Computed values

formula, space group, case, experiment, theory, remark, volume [Å³/atom]
PbFe2ZrO6, R3, +1% uniaxial strain along [0001], -, GGA-PBE, -, 12.4
Pd3Nb2Te8, Pbam, -, -, PET-OMat-S (machine-learned potential), -, 28.6
ordered SnS1.5Se0.5, Cm, -, -, r2SCAN+rVV10, -, 23.9
SnZnO2, P3m1, -, -, MACE-MPA-0 (machine-learned potential), doubtful: it relaxed to a cell whose proportions differ from the given one's by over 8%, 17.3
ordered Ga0.5Al0.5As, P3m1, -, -, GGA-PBEsol, -, 22.8
FeB-type hafnium monosilicide, -, -, volume = 16.97 Å³/atom (diffraction), GGA-PBE, -, 17.1
Li2Ni3NbO8, P63mc, -3% biaxial strain in the (0001) plane, -, SevenNet-l3i5 (machine-learned potential), -, 10.0
SnPbZr2O6, Pmm2, +0.75% uniaxial strain along [010], -, SevenNet-l3i5 (machine-learned potential), -, 15.2